BLYP predicts that tetragonal O6RuSnSr2 in I4/m (ε_biax = -0.5% in the (100) plane) (remark: not the ground state) has a near-Fermi-level density of states (DOS, window half-width ≈ 0.2 eV) of 0.422 states/eV per atom, a spin polarization around the Fermi energy of -99.67 % and a largest single-site spin moment (m_max) of 1.353 μ_B.
DFT (PBEsol) gives FePtPdNi in Pmmm (-2% uniaxial strain along [001]) a near-Fermi-level density of states (DOS, window half-width ≈ 0.2 eV) of 0.833 states/eV per atom, a mean Fermi speed of 3.014 10⁵ m/s, a spin polarization around the Fermi energy of -56.45 % and a largest single-site spin moment (m_max) of 3.271 μ_B.
DFT (PBEsol) gives TaNbCN in Cm a near-Fermi-level density of states (DOS, window half-width ≈ 0.2 eV) of 0.523 states/eV per atom and a mean Fermi speed of 3.362 10⁵ m/s.
DFT (PBE) gives trigonal AlIn2PbSr2 in P3m1 a near-Fermi-level density of states (DOS, window half-width ≈ 0.2 eV) of 0.544 states/eV per atom.
DFT (PBEsol) predicts that fluorite-type Al2Au has a near-Fermi-level density of states (DOS, window half-width ≈ 0.2 eV) of 0.301 states/eV per atom, a mean Fermi speed of 10.96 10⁵ m/s, a Voigt–Reuss–Hill shear modulus of 41.93 GPa, a polycrystalline Young's modulus (Hill) of 112.2 GPa, an elastic stiffness constant C11 of 154.6 GPa and an elastic stiffness constant C12 of 95.70 GPa.
MS2 gives B2 CoHf in Pm-3m (4 GPa) (remark: not the ground state) a near-Fermi-level density of states (DOS, window half-width ≈ 0.2 eV) of 0.475 states/eV per atom, a mean Fermi speed of 5.591 10⁵ m/s and a spin polarization around the Fermi energy of 60.27 %.
revPBE predicts that HfPbCSn in P3m1 has a near-Fermi-level density of states (DOS, window half-width ≈ 0.2 eV) of 0.563 states/eV per atom.
DFT (r2SCAN) predicts that L12 Au3Pt (remark: doubtful) has a near-Fermi-level density of states (DOS, window half-width ≈ 0.2 eV) of 0.370 states/eV per atom.
r²SCAN+rVV10 gives TaVS2Se2 in P3m1 (on the lattice of TaReS2Se2) a near-Fermi-level density of states (DOS, window half-width ≈ 0.2 eV) of 0.442 states/eV per atom, a spin polarization around the Fermi energy of 13.76 % and a largest single-site spin moment (m_max) of 1.064 μ_B.
DFT (PBEsol) predicts that orthorhombic Mo2Ti in Fmmm (-2% [010] uniaxial strain) has a near-Fermi-level density of states (DOS, window half-width ≈ 0.2 eV) of 1.064 states/eV per atom and a mean Fermi speed of 4.537 10⁵ m/s.
DFT (PBEsol) gives orthorhombic NiPtSi2 in Pmn21 a near-Fermi-level density of states (DOS, window half-width ≈ 0.2 eV) of 0.273 states/eV per atom.
DFT (PBE) predicts that hexagonal Fe2SeTe in P-6m2 (at the lattice parameters of Cd2SeTe) has a near-Fermi-level density of states (DOS, window half-width ≈ 0.2 eV) of 1.206 states/eV per atom, a mean Fermi speed of 1.600 10⁵ m/s, a spin polarization around the Fermi energy of -38.15 % and a largest single-site spin moment (m_max) of 3.238 μ_B.
DFT (PBEsol) gives tetragonal HfRu2Y in P4/mmm (ε_biax = -2.4% in the (001) plane) a near-Fermi-level density of states (DOS, window half-width ≈ 0.2 eV) of 0.417 states/eV per atom and a mean Fermi speed of 6.759 10⁵ m/s.
DFT (PBEsol) predicts that cubic Mn2PdPt in F-43m (remark: not the ground state) has a near-Fermi-level density of states (DOS, window half-width ≈ 0.2 eV) of 1.171 states/eV per atom, a mean Fermi speed of 2.912 10⁵ m/s, a spin polarization around the Fermi energy of -11.77 % and a largest single-site spin moment (m_max) of 3.480 μ_B. When Mn2PdPt (L1_0 (CuAu-I type), Pt/Pd disordered, P4/mmm) is measured, the ordered moment is 4.093 μB (for Mn, 296 K, neutron powder diffraction).
DFT (PBE) gives rhombohedral Co3RuSi4 in R3 (ε_biax = +1% in the (0001) plane) a near-Fermi-level density of states (DOS, window half-width ≈ 0.2 eV) of 0.589 states/eV per atom, a spin polarization around the Fermi energy of -51.40 %, a largest single-site spin moment (m_max) of 0.290 μ_B, a strain energy Es of 2.646 meV/atom and a half-trace of the in-plane stress tensor (compression negative) of 3.562 GPa.
DFT (PBEsol) gives MnPdNiIn in F-43m a near-Fermi-level density of states (DOS, window half-width ≈ 0.2 eV) of 0.572 states/eV per atom, a mean Fermi speed of 5.648 10⁵ m/s, a spin polarization around the Fermi energy of -28.22 % and a largest single-site spin moment (m_max) of 3.588 μ_B.
revPBE gives a two-dimensional crystal of Se10Sn2Ti2W a near-Fermi-level density of states (DOS, window half-width ≈ 0.2 eV) of 0.389 states/eV per atom.
DFT (PBEsol) predicts that tetragonal Ca3In2N2Zr3 in P-4m2 (remark: doubtful) has a near-Fermi-level density of states (DOS, window half-width ≈ 0.2 eV) of 0.467 states/eV per atom.
DFT (PBE) gives trigonal C2Ge2PbSi3 in P3m1 a near-Fermi-level density of states (DOS, window half-width ≈ 0.2 eV) of 0.186 states/eV per atom.
DFT (PBE) predicts that monoclinic CoGe in C2/m (ε_biax = +3% in the (001) plane) has a near-Fermi-level density of states (DOS, window half-width ≈ 0.2 eV) of 0.684 states/eV per atom, a strain energy Es of 20.38 meV/atom and a half-trace of the in-plane stress tensor (compression negative) of 7.796 GPa.
rSCAN predicts that orthorhombic CN3Ti2V2 in Pmm2 has a near-Fermi-level density of states (DOS, window half-width ≈ 0.2 eV) of 0.534 states/eV per atom.
WC gives orthorhombic C5Hf4Ti in Immm a near-Fermi-level density of states (DOS, window half-width ≈ 0.2 eV) of 0.145 states/eV per atom.
DFT (PBEsol) predicts that orthorhombic CoPd in Pmmn (ε_biax = +1.5% in the (010) plane) has a near-Fermi-level density of states (DOS, window half-width ≈ 0.2 eV) of 1.111 states/eV per atom, a spin polarization around the Fermi energy of -76.06 %, a largest single-site spin moment (m_max) of 1.854 μ_B, a strain energy Es of 2.060 meV/atom and a half-trace of the in-plane stress tensor (compression negative) of 1.786 GPa. When unstrained CoPd (phase not stated) is measured, the ordered moment is 2 μB (for Co, neutron diffraction).
revPBE predicts that rhombohedral NiPd in R-3m has a near-Fermi-level density of states (DOS, window half-width ≈ 0.2 eV) of 1.594 states/eV per atom, a mean Fermi speed of 2.835 10⁵ m/s, a spin polarization around the Fermi energy of -78.35 % and a largest single-site spin moment (m_max) of 0.841 μ_B.
DFT (PBE) predicts that tetragonal CoFe2Pd in P4/mmm has a near-Fermi-level density of states (DOS, window half-width ≈ 0.2 eV) of 0.690 states/eV per atom, a mean Fermi speed of 3.477 10⁵ m/s, a spin polarization around the Fermi energy of -58.29 % and a largest single-site spin moment (m_max) of 2.887 μ_B.
DFT (PBEsol) gives cubic GeSn in F-43m (4 GPa) (remark: doubtful) a near-Fermi-level density of states (DOS, window half-width ≈ 0.2 eV) of 0.024 states/eV per atom.
DFT (PBE) gives tetragonal CIn2KP in P4mm (-2.25% biaxial strain in (110), no Poisson relaxation) (remark: doubtful) a near-Fermi-level density of states (DOS, window half-width ≈ 0.2 eV) of 0.134 states/eV per atom.
WC gives RuNi2Al in Fm-3m (on the lattice of MnNi2Al) a near-Fermi-level density of states (DOS, window half-width ≈ 0.2 eV) of 1.449 states/eV per atom, a mean Fermi speed of 1.422 10⁵ m/s, a spin polarization around the Fermi energy of -39.05 % and a largest single-site spin moment (m_max) of 0.404 μ_B.
MS2 gives a two-dimensional crystal of GaNaSSe a near-Fermi-level density of states (DOS, window half-width ≈ 0.2 eV) of 1.409 states/eV per atom.
WC predicts that orthorhombic CoFePd2 in Pmmm has a near-Fermi-level density of states (DOS, window half-width ≈ 0.2 eV) of 0.968 states/eV per atom, a mean Fermi speed of 2.784 10⁵ m/s, a spin polarization around the Fermi energy of -70.66 % and a largest single-site spin moment (m_max) of 3.008 μ_B.
DFT (PBE) gives rhombohedral NiPt in R-3m a near-Fermi-level density of states (DOS, window half-width ≈ 0.2 eV) of 1.471 states/eV per atom, a mean Fermi speed of 3.256 10⁵ m/s, a spin polarization around the Fermi energy of -66.09 % and a largest single-site spin moment (m_max) of 0.778 μ_B. Measurements on Ni0.5Pt0.5 (alloy, Fm-3m) find an ordered moment of 0.28 μB (for Ni, magnetic diffuse neutron scattering).
DFT (r2SCAN) gives Nb4VN5 in I4/mmm a near-Fermi-level density of states (DOS, window half-width ≈ 0.2 eV) of 0.466 states/eV per atom, a spin polarization around the Fermi energy of 18.58 % and a largest single-site spin moment (m_max) of 1.458 μ_B.